C4H6LiN3O6 (P-1): calculated and measured properties

Volume
- calculated, r2SCAN+rVV10: 8.75 Å³/atom
- expt.: 9.40 Å³/atom (293 K, diffraction)
- expt.: 9.56 Å³/atom (298 K, diffraction)